Relaxed structures from a DFT study of interstitial Mo in GeSe2 (I-42d)

They can include metastable forms and reference structures, such as a clean host or a free molecule. Learned potentials proposed many of the starting structures, and made any amorphous part.

A periodic cell (Ge32MoSe64), relaxed in r2SCAN+rVV10:
97
Lattice="0 -11.5864 -9.6418 -11.5864 0 -9.6418 11.5864 0 -9.6418" pbc="T T T"
Se -1.441 -10.239 -25.543
Ge -2.866 -8.873 -24.227
Se -1.37 -7.482 -23.078
Se -4.324 -10.232 -22.954
Se 1.403 -10.099 -23.001
Ge 2.805 -11.517 -21.722
Ge -2.774 -6.1 -21.747
Se -1.112 -4.581 -20.81
Se -4.361 -7.406 -20.564
Se -7.211 -10.17 -20.527
Se -1.46 -10.183 -20.476
Se 4.173 -10.021 -20.479
Se 1.606 -7.338 -20.482
Ge 5.652 -11.42 -19.26
Ge 0.132 -5.944 -19.253
Se -4.049 -4.218 -18.456
Se -1.75 -1.559 -18.455
Se -10.17 -10.172 -18.195
Se -7.197 -7.184 -18.185
Se -4.344 -10.161 -18.058
Se 7.179 -10.042 -18.103
Se -1.403 -7.308 -18.086
Se 1.423 -4.338 -18.098
Se 1.429 -10.186 -18.044
Se 4.354 -7.149 -18.046
Ge -5.8 -8.651 -16.956
Ge -0.157 -2.905 -17.04
Ge -0.006 -8.756 -16.833
Ge 5.779 -8.599 -16.85
Se -4.354 -7.109 -15.876
Se -7.246 -10.097 -15.756
Se -10.131 -7.258 -15.766
Se -7.127 -4.321 -15.818
Se 1.332 -1.451 -15.823
Se 4.353 -10.086 -15.686
Se 1.42 -7.264 -15.674
Se -1.509 -4.357 -15.724
Se -4.285 -1.412 -15.738
Se -1.537 -10.086 -15.608
Se 7.315 -7.27 -15.628
Se 4.369 -4.265 -15.607
Ge -2.929 -8.475 -14.558
Ge -8.69 -8.675 -14.532
Ge 2.893 -8.673 -14.469
Ge -8.572 -2.92 -14.545
Ge -2.894 -2.878 -14.509
Ge 2.781 -2.842 -14.546
Ge 8.695 -2.885 -14.327
Se -4.424 -9.861 -13.402
Se 1.478 -10.139 -13.27
Se -7.205 -7.252 -13.35
Se 4.32 -7.208 -13.283
Se -1.474 -7.111 -13.289
Se -10.005 -4.382 -13.336
Se -4.359 -4.276 -13.27
Se 1.401 -4.336 -13.326
Se -1.431 -1.47 -13.279
Se -7.186 -1.422 -13.335
Se 4.208 -1.377 -13.331
Se 7.433 -4.149 -12.671
Ge -3.018 -11.263 -12.093
Ge -8.613 -5.834 -12.077
Ge 2.873 -5.742 -12.105
Ge -2.878 -0.05 -12.06
Ge -2.917 -5.697 -12.045
Se 6.906 -1.2 -11.165
Se -1.429 -9.958 -10.912
Se 1.425 -7.177 -10.885
Se -7.237 -4.332 -10.86
Se 4.343 -4.341 -10.898
Se -10.121 -1.426 -10.896
Se 1.421 -1.425 -10.863
Se -4.34 -7.155 -10.83
Se -1.459 -4.284 -10.823
Se -4.326 -1.464 -10.826
Mo 8.693 -2.887 -10.653
Ge -0.086 -11.568 -9.772
Ge 5.886 -5.797 -9.776
Ge -0.004 -5.744 -9.653
Ge -5.777 -5.718 -9.611
Ge -5.774 -0.005 -9.647
Ge -0.027 -0.032 -9.607
Se 4.364 -1.44 -8.46
Se -1.432 -7.184 -8.434
Se -4.331 -4.308 -8.368
Se 1.422 -4.304 -8.421
Se -7.21 -1.438 -8.417
Se -1.468 -1.441 -8.357
Ge 5.945 -2.87 -7.401
Ge 0.017 -8.705 -7.333
Ge -0.029 -2.909 -7.171
Ge -5.763 -2.842 -7.171
Se 1.424 -1.491 -5.957
Se -1.471 -4.347 -5.931
Se -4.319 -1.416 -5.919
Se -1.639 -1.627 -3.02
Ge 2.93 -0.021 -2.461

A periodic cell (Ge32MoSe64, charge -2), relaxed in r2SCAN+rVV10:
97
Lattice="0 -11.5864 -9.6418 -11.5864 0 -9.6418 11.5864 0 -9.6418" pbc="T T T"
Se -1.474 -10.088 -25.411
Se 1.313 -10.071 -23.242
Se -4.287 -10.181 -23.014
Se -1.441 -7.183 -23.036
Ge -2.85 -11.156 -21.362
Mo 0.498 -10.1 -20.895
Se -1.389 -4.398 -20.559
Se -7.275 -10.189 -20.534
Se 1.49 -7.331 -20.473
Se -4.322 -7.25 -20.544
Se 4.522 -10.255 -20.424
Se -1.71 -9.553 -19.994
Ge -5.739 -5.791 -19.318
Ge 0.013 -5.83 -19.292
Ge 5.759 -5.804 -19.293
Ge 0 -0.071 -19.301
Se 1.495 -9.948 -18.467
Se -10.157 -10.149 -18.151
Se -7.202 -7.251 -18.16
Se 1.465 -4.318 -18.185
Se -4.45 -10.23 -18.053
Se -4.255 -4.454 -18.051
Se -1.428 -1.503 -18.089
Se 7.349 -10.117 -18.01
Se 4.337 -7.218 -18.042
Se -1.403 -7.086 -17.91
Ge 0.069 -8.74 -17.011
Ge -5.834 -8.71 -16.883
Ge 5.805 -8.701 -16.909
Ge -0.039 -3.014 -16.855
Ge 5.743 -2.884 -16.863
Ge -5.585 -2.942 -16.763
Se -10.128 -7.123 -15.918
Se -1.426 -10.172 -15.796
Se -7.326 -10.059 -15.652
Se 4.355 -10.143 -15.704
Se -4.33 -7.317 -15.69
Se 7.221 -7.226 -15.715
Se -7.233 -4.363 -15.749
Se -1.526 -4.341 -15.671
Se 1.349 -1.496 -15.677
Se 1.413 -7.304 -15.647
Se 4.315 -4.245 -15.567
Se -4.246 -1.545 -15.497
Ge -2.857 -8.777 -14.514
Ge 2.914 -8.7 -14.496
Ge 8.68 -8.662 -14.525
Ge -8.78 -8.523 -14.541
Ge 8.652 -2.909 -14.49
Ge 2.852 -2.777 -14.37
Ge -2.624 -2.767 -14.057
Se -4.332 -4.472 -13.424
Se -4.324 -10.2 -13.296
Se 1.462 -10.175 -13.326
Se -7.249 -7.235 -13.287
Se -10.138 -4.355 -13.341
Se 1.438 -4.381 -13.319
Se 7.236 -4.346 -13.252
Se -7.251 -1.48 -13.323
Se -1.483 -7.329 -13.244
Se 4.329 -7.268 -13.235
Se 4.07 -1.177 -13.161
Se -0.786 -0.568 -12.469
Ge -3.004 -5.859 -12.138
Ge -8.717 -5.813 -12.122
Ge 2.891 -5.773 -12.077
Ge 8.71 -5.811 -12.103
Ge 2.648 -0.049 -11.482
Se -4.335 -1.353 -10.957
Se -1.405 -10.205 -10.902
Se 1.438 -7.225 -10.883
Se -7.309 -4.392 -10.859
Se -1.537 -4.392 -10.942
Se 4.388 -4.359 -10.883
Se -10.13 -1.486 -10.893
Se -4.405 -7.272 -10.837
Se 7.354 -1.498 -10.821
Se 2.034 -2.028 -10.243
Ge 0.145 -0.684 -10.1
Ge -0.111 -5.838 -9.736
Ge -5.852 -0.068 -9.687
Ge 5.964 -0.038 -9.569
Se -1.517 -7.345 -8.575
Se -4.415 -4.295 -8.486
Se -1.468 -1.469 -8.547
Se 1.3 -4.512 -8.38
Se -7.298 -1.475 -8.447
Se 4.585 -1.493 -8.33
Ge -0.002 -8.675 -7.327
Ge -0.08 -2.921 -7.294
Se 1.428 -1.503 -6.127
Se -1.492 -4.35 -6.048
Se -4.369 -1.451 -6.038
Ge 2.912 -2.922 -4.916
Se -1.451 -1.479 -3.688
Ge 2.881 -0.041 -2.473
Ge -2.872 -0.048 -2.442

A periodic cell (Ge32MoSe64, charge -3, net moment 3 μB), relaxed in r2SCAN+rVV10:
97
Lattice="0 -11.5864 -9.6418 -11.5864 0 -9.6418 11.5864 0 -9.6418" pbc="T T T"
Ge 0.023 -9.083 -26.505
Se -1.113 -10.73 -25.292
Ge 2.917 -8.931 -24.165
Se -4.232 -9.979 -23.036
Se -1.505 -7.162 -22.989
Se 1.522 -10.469 -22.853
Ge -2.841 -11.376 -21.851
Ge 2.843 -5.893 -21.717
Ge -2.858 -5.8 -21.695
Se -7.204 -10.165 -20.575
Se -1.281 -10.09 -20.584
Se -4.393 -7.166 -20.512
Se 1.351 -7.113 -20.359
Se -1.531 -4.277 -20.419
Se 4.311 -10.109 -20.304
Ge -5.672 -11.538 -19.405
Ge 0.041 -11.553 -19.257
Ge 5.772 -5.84 -19.331
Ge 5.856 -11.452 -19.096
Ge -0.015 -5.564 -19.135
Se -10.136 -10.195 -18.383
Se -1.583 -1.577 -18.366
Se 4.289 -7.252 -18.172
Se -4.296 -10.079 -18.137
Se -7.231 -7.238 -18.139
Se -1.427 -7.185 -18.086
Se -4.401 -4.345 -18.139
Se 1.43 -10.103 -17.988
Se 7.277 -10.013 -17.856
Se 1.291 -4.114 -17.799
Ge -5.717 -8.574 -16.93
Ge -5.757 -2.905 -16.853
Ge 0.013 -8.58 -16.834
Ge 5.733 -8.513 -16.753
Ge -0.267 -2.623 -16.585
Se 2.398 -0.892 -16.313
Se -7.105 -10.16 -15.826
Se -1.764 -4.399 -15.822
Se -1.446 -10.057 -15.68
Se 4.261 -10.066 -15.72
Se -10.183 -7.551 -15.651
Se -4.275 -7.145 -15.692
Se -7.231 -4.367 -15.693
Se 4.48 -4.258 -15.679
Se 1.45 -7.18 -15.58
Se -4.398 -1.463 -15.545
Se 6.774 -6.976 -15.377
Ge 8.717 -8.507 -14.947
Ge 3.232 -2.439 -14.741
Mo 0.48 -0.922 -14.741
Ge -2.903 -8.641 -14.469
Ge -8.692 -2.95 -14.481
Ge 2.903 -8.665 -14.383
Ge -2.991 -3.013 -14.434
Ge 8.641 -2.885 -14.449
Se 1.295 -3.205 -13.754
Se -10.139 -4.462 -13.355
Se 1.433 -10.206 -13.309
Se -4.379 -10.117 -13.332
Se -7.258 -1.474 -13.303
Se -7.336 -7.465 -13.204
Se -1.448 -7.243 -13.235
Se 7.236 -4.27 -13.155
Se -4.384 -4.348 -13.07
Se -1.478 -1.615 -13.112
Se 4.658 -1.383 -13.119
Se 4.17 -7.3 -13.014
Ge 2.414 -5.735 -12.207
Ge -2.945 -11.519 -12.06
Ge -2.889 -5.84 -11.995
Ge 3.091 -0.148 -11.891
Se -7.26 -4.426 -10.955
Se 4.158 -4.398 -10.955
Se -4.165 -1.3 -10.955
Se -1.408 -10.14 -10.941
Se -4.362 -7.303 -10.862
Se -10.134 -1.51 -10.94
Se 7.198 -1.31 -10.775
Se -1.352 -4.548 -10.748
Se 1.49 -7.403 -10.582
Se 1.553 -1.486 -10.64
Ge 5.67 -5.696 -9.767
Ge 11.514 -0.126 -9.735
Ge -0.055 -6.109 -9.458
Se -6.992 -1.661 -8.814
Se -4.247 -4.452 -8.585
Se -1.424 -1.431 -8.454
Se 1.346 -4.48 -8.367
Se 4.41 -1.401 -8.362
Se -1.518 -7.444 -8.09
Ge -5.645 -2.986 -7.37
Ge -0.031 -2.936 -7.237
Se -4.316 -1.464 -6.135
Se -1.509 -4.328 -6.015
Se 1.429 -1.507 -6.027
Se -1.525 -1.391 -3.642
Ge 2.885 -0.027 -2.451

A periodic cell (Ge32MoSe64, charge -1, net moment 1 μB), relaxed in r2SCAN+rVV10:
97
Lattice="0 -11.5864 -9.6418 -11.5864 0 -9.6418 11.5864 0 -9.6418" pbc="T T T"
Ge 0.073 -11.513 -28.563
Se -1.285 -10.248 -25.686
Ge -2.741 -8.942 -24.332
Se -4.236 -10.27 -23.054
Se -1.326 -7.535 -23.109
Se 1.436 -10.096 -22.984
Ge -2.829 -6.17 -21.857
Ge 2.821 -11.534 -21.724
Se -1.19 -4.685 -20.85
Se -7.14 -10.154 -20.611
Se -4.393 -7.453 -20.608
Se -1.439 -10.209 -20.501
Se 1.607 -7.368 -20.475
Se 4.188 -10.065 -20.447
Ge -5.756 -11.564 -19.317
Ge 0.078 -6.011 -19.28
Ge 5.654 -11.489 -19.233
Se -4.121 -4.323 -18.458
Se -9.844 -9.688 -18.35
Se -1.955 -1.772 -18.447
Se -7.241 -7.249 -18.197
Se -4.333 -10.146 -18.063
Se 7.187 -10.107 -18.08
Se -1.444 -7.381 -18.111
Se 1.318 -4.377 -18.129
Se 1.419 -10.218 -18.043
Se 4.377 -7.172 -18.01
Ge -0.325 -2.985 -17.097
Ge -11.367 -8.606 -16.982
Ge -5.802 -8.656 -16.936
Ge -0.023 -8.787 -16.836
Ge 5.802 -8.643 -16.836
Se 1.218 -1.448 -16.006
Se -4.347 -7.136 -15.833
Se -7.188 -4.362 -15.772
Se -7.188 -10.078 -15.653
Se 4.358 -10.104 -15.658
Se 1.41 -7.292 -15.695
Se 7.381 -7.329 -15.655
Se 4.327 -4.217 -15.667
Se -4.367 -1.493 -15.651
Se -1.53 -10.114 -15.586
Se -10.092 -7.16 -15.584
Se -1.517 -4.45 -15.638
Ge 2.709 -2.769 -14.666
Ge 2.876 -8.692 -14.46
Ge -8.642 -8.637 -14.461
Ge -2.93 -8.52 -14.513
Ge -2.923 -2.953 -14.481
Ge -8.575 -2.924 -14.482
Ge 8.702 -2.872 -14.316
Se 1.374 -4.283 -13.417
Se 4.182 -1.386 -13.388
Se -4.357 -9.962 -13.341
Se -1.463 -7.161 -13.256
Se 4.304 -7.168 -13.344
Se -1.427 -1.527 -13.308
Se -7.195 -1.393 -13.332
Se 1.47 -10.112 -13.207
Se -7.158 -7.253 -13.229
Se -10.002 -4.351 -13.224
Se -4.37 -4.323 -13.191
Se 7.373 -4.202 -12.774
Ge 2.862 -5.672 -12.192
Ge -2.843 -0.082 -12.094
Ge -8.599 -5.827 -12.009
Ge -2.892 -5.739 -12.005
Ge -8.687 -0.043 -12.042
Ge -2.913 -11.255 -11.943
Se 6.898 -1.204 -11.192
Se 1.452 -7.11 -10.952
Se 4.362 -4.346 -10.924
Se 1.429 -1.452 -10.886
Se -7.232 -4.337 -10.768
Se -1.447 -4.276 -10.831
Se -4.306 -1.456 -10.833
Se -10.093 -1.359 -10.75
Se -1.357 -10.02 -10.743
Se -4.291 -7.18 -10.743
Mo 8.582 -3.013 -10.699
Ge 5.836 -5.869 -9.803
Ge 0.037 -5.706 -9.659
Ge -5.748 -5.733 -9.56
Ge -0.017 -0.064 -9.624
Se -1.337 -7.106 -8.357
Se 1.466 -4.265 -8.43
Se -1.449 -1.463 -8.354
Se 4.34 -1.478 -8.421
Se -7.188 -1.404 -8.429
Se -4.297 -4.304 -8.34
Ge 5.9 -2.941 -7.366
Ge -0.004 -2.916 -7.151
Ge -5.744 -2.819 -7.18
Se -1.461 -4.341 -5.911
Se 1.412 -1.501 -5.9
Se -4.308 -1.397 -5.899
Se -1.629 -1.667 -2.983

A periodic cell (Ge32MoSe64, charge +1, net moment 1 μB), relaxed in r2SCAN+rVV10:
97
Lattice="0 -11.5864 -9.6418 -11.5864 0 -9.6418 11.5864 0 -9.6418" pbc="T T T"
Se -1.441 -10.25 -25.527
Ge -2.867 -8.872 -24.23
Se -1.374 -7.471 -23.075
Se -4.322 -10.229 -22.959
Se 1.403 -10.096 -23.009
Ge -2.791 -6.094 -21.775
Ge 2.803 -11.532 -21.747
Se -1.127 -4.619 -20.787
Se -7.214 -10.181 -20.544
Se -1.453 -10.201 -20.506
Se 4.169 -10.019 -20.509
Se -4.339 -7.386 -20.534
Se 1.588 -7.338 -20.528
Ge 5.621 -11.382 -19.239
Ge 0.168 -5.951 -19.246
Se -4.17 -4.189 -18.436
Se -1.701 -1.575 -18.431
Se -10.171 -10.176 -18.205
Se -7.188 -7.179 -18.167
Se -4.344 -10.172 -18.105
Se 1.436 -10.18 -18.073
Se 7.171 -10.049 -18.081
Se -1.392 -7.298 -18.102
Se 4.338 -7.171 -18.068
Se 1.447 -4.318 -18.13
Ge -5.786 -8.676 -16.967
Ge -0.146 -2.938 -17.03
Ge 0.003 -8.761 -16.851
Ge 5.773 -8.586 -16.84
Se -7.111 -4.313 -15.858
Se -7.233 -10.117 -15.766
Se -10.132 -7.273 -15.786
Se -4.347 -7.17 -15.828
Se 1.321 -1.471 -15.83
Se -4.271 -1.416 -15.754
Se 4.357 -10.081 -15.679
Se 1.415 -7.275 -15.674
Se -1.516 -4.391 -15.75
Se -1.518 -10.123 -15.649
Se 7.32 -7.264 -15.627
Se 4.365 -4.285 -15.619
Ge -8.688 -8.691 -14.554
Ge -2.907 -8.55 -14.551
Ge -8.58 -2.923 -14.573
Ge 2.784 -2.856 -14.559
Ge 2.886 -8.681 -14.466
Ge -2.894 -2.912 -14.52
Ge 8.678 -2.895 -14.4
Se -4.389 -10.004 -13.413
Se -7.205 -7.264 -13.373
Se -10.001 -4.409 -13.389
Se 4.21 -1.385 -13.359
Se 1.468 -10.155 -13.276
Se -1.474 -7.17 -13.283
Se 4.316 -7.211 -13.29
Se -4.36 -4.31 -13.294
Se 1.398 -4.335 -13.332
Se -1.445 -1.483 -13.309
Se -7.194 -1.449 -13.344
Se 7.457 -4.117 -12.673
Ge -3.005 -11.346 -12.071
Ge -8.606 -5.838 -12.107
Ge 2.863 -5.752 -12.12
Ge -2.92 -5.735 -12.066
Ge -2.885 -0.067 -12.076
Se 6.852 -1.175 -11.159
Se -1.488 -10.038 -10.859
Se -4.356 -7.185 -10.86
Se 1.432 -7.188 -10.893
Se -7.242 -4.348 -10.869
Se -1.467 -4.309 -10.857
Se 4.336 -4.338 -10.917
Se -10.126 -1.459 -10.931
Se -4.331 -1.49 -10.853
Se 1.434 -1.438 -10.874
Mo 8.724 -2.877 -10.679
Ge 5.847 -5.799 -9.8
Ge -0.013 -5.758 -9.675
Ge -5.78 -0.03 -9.676
Ge -5.785 -5.747 -9.631
Ge -0.017 -0.038 -9.627
Se -1.442 -7.209 -8.468
Se -7.221 -1.463 -8.451
Se 4.33 -1.426 -8.467
Se -4.334 -4.334 -8.401
Se 1.423 -4.32 -8.449
Se -1.47 -1.452 -8.394
Ge 5.908 -2.813 -7.388
Ge 0.002 -8.716 -7.34
Ge -5.777 -2.874 -7.213
Ge -0.029 -2.917 -7.212
Se -1.461 -4.359 -5.958
Se 1.419 -1.499 -5.985
Se -4.342 -1.43 -5.969
Se -1.629 -1.625 -3.094
Ge 2.929 -0.032 -2.479
Ge -0.051 -0.023 -0.123

A periodic cell (Ge32MoSe64, charge +3, net moment 3 μB), relaxed in r2SCAN+rVV10:
97
Lattice="0 -11.5864 -9.6418 -11.5864 0 -9.6418 11.5864 0 -9.6418" pbc="T T T"
Se -1.449 -10.225 -25.472
Ge -2.908 -8.852 -24.211
Se -1.399 -7.395 -23.087
Se 1.397 -10.095 -23.003
Se -4.338 -10.206 -22.917
Ge 2.783 -11.541 -21.744
Ge -2.799 -6.106 -21.749
Se -1.104 -4.698 -20.763
Se 1.578 -7.352 -20.554
Se -7.235 -10.192 -20.495
Se -1.443 -10.192 -20.506
Se 4.208 -10.033 -20.548
Se -4.303 -7.38 -20.485
Ge 5.552 -11.382 -19.183
Ge 0.238 -6.003 -19.183
Se -4.228 -4.217 -18.377
Se -1.568 -1.584 -18.375
Se -10.211 -10.24 -18.154
Se -7.173 -7.147 -18.152
Se -4.334 -10.166 -18.109
Se 1.447 -10.2 -18.065
Se 7.152 -10.09 -18.066
Se -1.364 -7.293 -18.064
Se 4.341 -7.181 -18.062
Se 1.509 -4.325 -18.138
Ge -5.775 -8.677 -16.967
Ge -0.08 -3.023 -16.977
Ge 0.038 -8.779 -16.826
Ge 5.751 -8.606 -16.828
Ge 5.811 -2.908 -16.838
Se -7.249 -10.112 -15.795
Se -10.135 -7.276 -15.794
Se -4.349 -7.163 -15.825
Se -1.545 -4.4 -15.761
Se -7.118 -4.307 -15.834
Se 1.318 -1.491 -15.828
Se -4.256 -1.401 -15.759
Se -1.524 -10.128 -15.663
Se 4.363 -10.108 -15.651
Se 7.31 -7.261 -15.659
Se 1.424 -7.278 -15.647
Se 4.366 -4.316 -15.606
Ge -8.69 -8.693 -14.555
Ge -2.887 -8.536 -14.569
Ge 2.895 -8.694 -14.451
Ge -8.59 -2.912 -14.544
Ge -2.897 -2.899 -14.497
Ge 2.794 -2.886 -14.542
Ge 8.688 -2.899 -14.402
Se -4.398 -9.987 -13.44
Se -7.193 -7.287 -13.366
Se -9.992 -4.433 -13.384
Se 4.196 -1.364 -13.384
Se 1.472 -10.165 -13.264
Se -1.459 -7.178 -13.278
Se 4.318 -7.221 -13.267
Se -4.363 -4.325 -13.306
Se 1.387 -4.327 -13.298
Se -7.183 -1.469 -13.303
Se -1.434 -1.469 -13.31
Se 7.419 -4.19 -12.754
Ge -3.001 -11.28 -12.104
Ge -8.58 -5.845 -12.103
Ge 2.848 -5.772 -12.112
Ge -2.916 -5.741 -12.067
Ge -2.881 -0.059 -12.066
Ge -8.645 -0.03 -12.112
Se 6.89 -1.103 -11.121
Se -4.357 -7.192 -10.867
Se 1.434 -7.195 -10.857
Se -7.232 -4.353 -10.858
Se 4.344 -4.334 -10.935
Se -10.145 -1.469 -10.94
Se -4.325 -1.492 -10.85
Se 1.431 -1.447 -10.862
Se -1.498 -10.008 -10.838
Se -1.475 -4.309 -10.847
Mo 8.687 -2.899 -10.688
Ge 5.822 -5.802 -9.824
Ge -0.026 -5.758 -9.662
Ge -5.77 -0.041 -9.662
Ge -5.774 -5.761 -9.621
Ge -0.022 -0.038 -9.622
Se -1.462 -7.216 -8.462
Se 4.28 -1.472 -8.495
Se -4.321 -4.342 -8.388
Se 1.404 -4.341 -8.401
Se -7.2 -1.456 -8.399
Se -1.474 -1.454 -8.385
Ge -0.022 -8.711 -7.327
Ge 5.87 -2.778 -7.339
Ge -0.022 -2.892 -7.195
Se 1.42 -1.483 -5.96
Se -1.448 -4.345 -5.903
Se -4.35 -1.454 -5.902
Se -1.632 -1.607 -3.112
Ge -0.032 0.001 -0.183

A periodic cell (Ge16MoSe32), relaxed in r2SCAN+rVV10:
49
Lattice="-11.5864 0 0 0 -11.5864 0 -5.7932 -5.7932 9.6418" pbc="T T T"
Ge -5.808 -5.832 0.012
Ge -11.603 -5.652 0.047
Se -7.408 -1.707 0.817
Se -4.516 -10.225 1.231
Se -7.282 -7.257 1.216
Se -4.436 -4.336 1.23
Se -0.925 -1.288 1.197
Mo -9.849 -1.118 1.204
Se -1.416 -7.011 1.333
Se -9.517 -10.466 1.395
Se -10.14 -4.233 1.356
Ge -11.498 -8.775 2.192
Ge -5.841 -8.673 2.449
Ge -5.914 -2.882 2.386
Ge -11.834 -3.008 2.554
Se -13.099 -10.195 3.394
Se -4.414 -13.008 3.521
Se -10.179 -7.268 3.63
Se -4.285 -7.28 3.551
Se -7.288 -4.354 3.634
Se -10.253 -13.144 3.73
Se -13.259 -4.469 3.701
Se -7.161 -10.051 3.844
Ge -2.854 -8.808 4.705
Ge -3.044 -2.879 4.786
Ge -8.659 -14.509 4.919
Ge -8.732 -8.596 4.893
Se -12.914 -7.378 5.851
Se -4.386 -4.523 5.871
Se -13.139 -13.093 6.019
Se -10.131 -10.161 6.036
Se -7.232 -13.033 6.087
Se -4.353 -10.083 6.065
Se -7.267 -7.191 6.144
Se -10.12 -4.354 6.084
Ge -14.364 -5.979 7.033
Ge -14.509 -11.573 7.197
Ge -8.68 -11.557 7.285
Ge -8.669 -5.725 7.388
Se -13.079 -15.958 8.224
Se -13.032 -10.203 8.409
Se -7.252 -10.045 8.436
Se -16.139 -6.924 8.388
Se -10.117 -13.035 8.468
Se -15.946 -12.931 8.516
Se -10.173 -7.211 8.485
Ge -16.645 -16.022 8.659
Se -7.483 -15.889 8.857
Ge -11.725 -5.783 9.559

A periodic cell (Ge16MoSe32), relaxed in r2SCAN+rVV10 with forces of up to 0.14 eV/Å left:
49
Lattice="-11.5864 0 0 0 -11.5864 0 -5.7932 -5.7932 9.6418" pbc="T T T"
Ge -11.388 -11.422 0.014
Se -10.159 -4.336 0.922
Se -4.521 -10.066 1.125
Se -4.395 -4.381 1.138
Se -7.308 -1.507 1.142
Se -7.322 -7.199 1.151
Se -1.219 -7.546 1.316
Se -9.831 -10.452 1.569
Se -1.161 -12.581 1.665
Ge -11.542 -3.027 2.313
Ge -5.836 -2.94 2.349
Ge -5.894 -8.6 2.419
Ge -11.344 -8.862 2.733
Se -2.221 -10.049 3.319
Se -9.92 -13.212 3.435
Se -4.371 -13.018 3.454
Se -13.051 -4.416 3.478
Se -9.972 -7.103 3.595
Se -7.231 -4.417 3.618
Mo -11.505 -11.198 3.668
Se -7.221 -10.044 3.724
Se -4.542 -7.098 3.659
Ge -2.825 -2.821 4.609
Ge -8.695 -8.571 4.9
Ge -3.154 -8.604 4.874
Ge -8.616 -3.005 4.905
Se -12.893 -12.75 5.616
Se -10.384 -10.143 5.765
Se -13.106 -7.243 5.936
Se -4.253 -4.234 5.891
Se -7.28 -12.974 5.974
Se -10.075 -4.383 6.13
Se -4.479 -10.025 6.268
Se -7.219 -7.32 6.261
Ge -8.857 -11.617 7.133
Ge -14.444 -11.517 7.091
Ge -14.498 -5.752 7.127
Ge -8.604 -5.767 7.387
Se -15.823 -13.09 8.251
Se -15.978 -7.184 8.303
Se -13.106 -15.916 8.377
Se -10.227 -13.117 8.359
Se -13 -10.142 8.363
Se -7.214 -15.82 8.545
Se -7.325 -10.344 8.488
Se -10.103 -7.187 8.548
Ge -17.351 -11.807 9.598
Ge -11.615 -11.633 9.573
Ge -11.697 -5.785 9.615

A periodic cell (Ge16MoSe32), relaxed in r2SCAN+rVV10 with forces of up to 0.10 eV/Å left:
49
Lattice="-11.5864 0 0 0 -11.5864 0 -5.7932 -5.7932 9.6418" pbc="T T T"
Ge -5.69 -11.387 0.065
Ge -0.121 -5.912 0.104
Mo -8.693 -8.61 1.026
Se -4.241 -4.238 1.036
Se -10.281 -4.302 1.143
Se -7.13 -1.363 1.151
Se -1.571 -1.442 1.193
Se -4.083 -10.114 1.268
Se -1.712 -7.206 1.292
Se -6.904 -6.914 1.436
Se -10.434 -10.339 1.562
Ge -5.738 -2.893 2.299
Ge -11.688 -2.878 2.4
Ge -5.462 -8.591 2.46
Ge -11.902 -8.659 2.586
Se -9.842 -7.31 2.939
Se -7.459 -9.896 2.984
Se -7.266 -4.3 3.463
Se -4.34 -13.066 3.588
Se -10.22 -13.019 3.585
Se -13.075 -4.345 3.645
Se -13.165 -10.107 4.022
Se -4.267 -7.197 3.951
Ge -8.643 -8.574 4.694
Ge -8.647 -2.821 4.685
Ge -2.932 -14.492 4.844
Ge -14.548 -8.666 5.234
Se -7.192 -12.84 5.755
Se -10.061 -4.299 5.886
Se -13.109 -13.031 6.045
Se -10.102 -9.985 5.99
Se -7.165 -7.17 5.99
Se -4.38 -4.279 6.104
Se -4.461 -10.13 6.362
Se -13.052 -7.187 6.361
Ge -8.668 -11.543 7.064
Ge -8.651 -5.728 7.13
Ge -14.574 -11.726 7.404
Ge -14.492 -5.588 7.434
Se -10.144 -13.044 8.151
Se -10.182 -7.058 8.349
Se -7.253 -15.855 8.351
Se -13.094 -10.188 8.467
Se -7.277 -10.246 8.456
Se -15.896 -7.113 8.584
Se -13.113 -15.585 8.757
Se -15.883 -13.311 8.802
Ge -11.414 -11.529 9.45
Ge -5.951 -17.353 9.628

A periodic cell (Ge16MoSe32, charge -2), relaxed in r2SCAN+rVV10:
49
Lattice="-11.5864 0 0 0 -11.5864 0 -5.7932 -5.7932 9.6418" pbc="T T T"
Ge -5.823 -5.682 0.061
Se -10.044 -4.369 1.014
Se -4.458 -10.072 1.127
Se -7.39 -1.45 1.08
Se -1.3 -1.518 1.053
Se -10.038 -10.12 1.183
Se -1.32 -7.363 1.172
Se -7.297 -7.158 1.165
Se -4.413 -4.213 1.301
Ge -11.459 -2.971 2.275
Ge -5.85 -8.604 2.38
Ge -5.956 -2.79 2.433
Ge -11.558 -8.781 2.722
Se -12.802 -4.593 3.305
Se -4.408 -7.158 3.528
Se -9.929 -7.067 3.464
Se -10.146 -13.05 3.57
Se -13.522 -10.905 3.623
Se -7.298 -10.009 3.627
Se -7.354 -4.305 3.63
Se -5.162 -12.59 3.711
Ge -2.894 -8.74 4.593
Ge -14.157 -3.124 4.556
Ge -8.708 -8.51 4.809
Ge -8.77 -14.463 4.88
Mo -3.107 -12.301 5.001
Se -4.203 -4.448 5.729
Se -4.471 -10.107 5.939
Se -13.01 -7.267 5.873
Se -10.164 -10.043 5.961
Se -10.163 -4.323 6.139
Se -12.862 -13.617 6.201
Se -7.366 -13.03 6.153
Se -7.223 -7.243 6.154
Ge -14.428 -5.811 7.068
Ge -8.764 -11.475 7.252
Ge -14.449 -11.361 7.26
Ge -8.655 -5.746 7.293
Se -15.91 -7.201 8.287
Se -13.047 -15.945 8.367
Se -15.829 -12.943 8.407
Se -7.229 -10.121 8.439
Se -7.199 -15.908 8.492
Se -10.162 -12.895 8.52
Se -12.964 -9.973 8.462
Se -10.114 -7.189 8.494
Ge -17.228 -17.319 9.629
Ge -5.808 -11.654 9.615
Ge -11.676 -5.798 9.628
